Pd3SnH (Pm-3m) by DFT (r2SCAN) -> net magnetic moment μ 0.00 μB per atom
Ru2BeO (P3m1, no. 156) by DFT (r2SCAN) -> 58.4 nm reflectivity calculated with time-dependent DFT 29.1 %, 30.4 nm reflectivity calculated with time-dependent DFT 1.04 %, TD-DFT optical penetration depth δ_p at λ = 58.4 nm 4.1 nm, TD-DFT optical penetration depth δ_p at λ = 30.4 nm 20.1 nm
ZnSe2S (Ama2) by DFT (r2SCAN) -> formation enthalpy -0.25 eV/atom
KAu2As (P4/nmm) by DFT (r2SCAN) -> density ρ 7.99 g/cc, formation energy with respect to competing phases -33 meV per atom
LiCd2AsI2 (I-4m2) by hybrid DFT (HSE06) -> calculated energy band gap 1.92 eV
RhAu3Sn4 (P2/m, no. 10) by r2SCAN+rVV10, for the best-conducting or the mean polarisation -> ħω_p of the lowest plasmon (most conductive polarisation or polarisation average) 12.98 eV
Nb2InC MAX phase by phonons alone in PBEsol, at 300 K -> 300 K mean free path of conduction electrons 7.6 nm
HfZrF8 (C2, no. 5) by DFT (r2SCAN) (remark: without LO-TO splitting) -> top zone-centre optical mode 543 cm^-1
As8O11 (P1, no. 1) by r2SCAN with independent particles and G0W0's gap -> independent-particle electronic dielectric constant 3.55, ν_d 28.2, variation of the optical absorption onset with polarisation 0.04 eV, absorption coefficient at 230 nm 19.13 per μm
SrAcAlGeO6 (F-43m, no. 216) by a calculation of effective masses (r2SCAN on HSE06's structure, without spin-orbit coupling) -> ⟨m_h*⟩ 1.76 m_e, m*_DOS,e 0.34 m_e, electron effective mass in the lightest direction 0.35 m_e, electron effective mass in the heaviest direction 0.35 m_e, energy separation to the next conduction band at the CBM 1.65 eV, hole DOS mass 5.24 m_e
YbH2 (P-62m, no. 189) by PBEsol, at 300 K with vibrations -> mean atomic volume at T = 300 K from the PBEsol functional with lattice vibrations 10.85 Å³ per atom; vs measured: YbH2 (Fm-3m): volume = 12.13 Å³/atom (diffraction)
Cs2CdSn4 (Imm2) by r2SCAN+rVV10 -> formation enthalpy -0.23 eV/atom
Pb2Fe(CN)6 (P-3) by r2SCAN+rVV10 -> static dielectric constant κ 11.4
K2TiOF4 (P4mm, no. 99) by r2SCAN+rVV10, an upper bound -> energy gain from the polar distortion 1.7 meV per atom, ferroelectric switching barrier 1.7 meV per atom
KNa3S4 (P-6m2, no. 187) by DFT (r2SCAN) -> volume per atom 24.1 Å³ per atom
SrGa7 (P4/mmm, no. 123) by DFT (r2SCAN) -> calculated energy band gap 0.00 eV
Cs3Tl(TeO3)2 (Cm, no. 8) by r2SCAN with spin-orbit coupling -> valence-band-edge spin splitting calculated with r²SCAN 3 meV, r2SCAN-calculated Rashba SOC parameter α of the VB edge 0.13 eV Å, fraction of the valence-band-edge spin texture along a single axis (r2SCAN) 60 %, overall weight of one spin axis in the VB-edge spin texture with the r2SCAN meta-GGA 60 %, r2SCAN spin splitting at the conduction band minimum 31 meV
Sr2PtGaGe2 (P-6m2) by DFT-PBEsol -> net magnetic moment μ 0.00 μB per atom
Cs2Te (Fm-3m) by r2SCAN+rVV10 -> formation enthalpy -1.24 eV/atom; vs measured: Cs2Te (Pnma): formation enthalpy = -1.2486 eV/atom (solution calorimetry)
Y3RhCu (R3) by r2SCAN, from the Fermi surface -> directionally averaged Drude plasma energy 1.48 eV
Nb2CuZn3 (R-3m, no. 166) by r2SCAN with the coupling to phonons -> electronic specific heat coefficient γ calculated with r2SCAN 11.14 mJ/(mol K²)
LiScSe2 (P3m1) by r2SCAN+rVV10 -> volume per atom 22.2 Å³ per atom
AuCl2 (P-1, no. 2) by rev-vdW-DF2 -> formation enthalpy -0.37 eV/atom
Zr3Nb6Ge2C7 (P-3m1, no. 164) by DFT (r2SCAN) -> formation enthalpy -0.74 eV/atom